First-principles data

## Cs2TaOCl5 (space group I4mm)
r²SCAN results
remark: without LO-TO splitting
top zone-centre optical mode: 924 cm⁻¹

## CsIrS₂ (space group P3̄m1)
PET-MAD-S 1.6 (machine-learned potential) results
remark: without LO-TO splitting
top zone-centre optical mode: 323 cm⁻¹

## ZnO (space group R3m)
r²SCAN results
remark: without LO-TO splitting
top zone-centre optical mode: 553 cm⁻¹
expt.: ZnO (P63mc): highest zone-centre phonon = 552 cm⁻¹ (the silent B1 mode, at 10 K, by inelastic neutron scattering, on a single crystal)

## LaNiAl₂ (space group Cmcm)
GGA-PBEsol results
remark: without LO-TO splitting
top zone-centre optical mode: 354 cm⁻¹